## Zn2STe (P-4m2)
PBE results
theoretical widest gap near the Fermi level: 0.919 eV
theoretical gap between filled and empty levels: 0.919 eV
expt.: ZnS0.5Te0.5 (alloy): band gap = 2.36 eV

## GeSi₂N₄ (P2₁/m)
LDA results
theoretical widest gap near the Fermi level: 3.798 eV
theoretical gap between filled and empty levels: 3.798 eV

## Pb₂SnTiO₆ (P4mm), neutral Pb vacancy (V_Pb), calculated in a cell of 40 atoms
optB88-vdW+U results
theoretical widest gap near the Fermi level: 1.938 eV
theoretical gap between filled and empty levels: 0.305 eV

## PbFCl-type lanthanum oxychloride, I substitutional on Cl (I_Cl), 1 out of 16
r2SCAN+D3(BJ)-ATM results
theoretical widest gap near the Fermi level: 4.381 eV
theoretical gap between filled and empty levels: 4.381 eV

## Al₃PAs₂ (P3m1), S substitutional on P (S_P), 1 out of 4
PBEsol results
theoretical widest gap near the Fermi level: 0.977 eV
theoretical gap between filled and empty levels: 0.000 eV

## Na₄Li₂MnCl₈ (I4/mmm), Br substitutional on Cl (Br_Cl) (next to 2 Li and 4 Na), 1 out of 16
HSE06 results
theoretical widest gap near the Fermi level: 5.287 eV
theoretical gap between filled and empty levels: 5.287 eV
net spin moment of the cell: 10 μB
largest spin moment on one atom: 4.506 μB

## CaPbMo2O8 (I-4), neutral H interstitial, 24-atom cell
r2SCANh results
remark: doubtful
theoretical widest gap near the Fermi level: 1.792 eV

## ordered AlP₀.₇₅As₀.₂₅ (Amm2), Hg substitutional on Al (Hg_Al) (next to 4 P), -1.2% biaxial strain in the (001) plane, 1/16 doping
r2SCAN+rVV10 results
theoretical widest gap near the Fermi level: 1.382 eV
theoretical gap between filled and empty levels: 0.000 eV

## Li2TaNbO6 (R3), Hf substituting for Ta, 1 in 4
LAK results
theoretical widest gap near the Fermi level: 4.041 eV
theoretical gap between filled and empty levels: 0.000 eV

## hexagonal zinc metatitanate, neutral O self-interstitial (Oᵢ), calculated in a cell of 40 atoms
HSEsol results
theoretical widest gap near the Fermi level: 4.477 eV
theoretical gap between filled and empty levels: 4.477 eV
expt.: undoped ZnTiO3 (R-3): band gap = 3.1 eV

## TiO2-II (Pbcn), Ga substituting for Ti, 12.5% Ga
PBEsol results
theoretical widest gap near the Fermi level: 2.443 eV
theoretical gap between filled and empty levels: 0.000 eV
expt.: TiO2 (Pbcn): band gap = 3.18 eV (powder, nanostructure, valence-loss EELS and UV-VIS diffuse reflectance)

## Na4SiGeO6 (Cm)
SCAN results
theoretical widest gap near the Fermi level: 4.086 eV
theoretical gap between filled and empty levels: 4.086 eV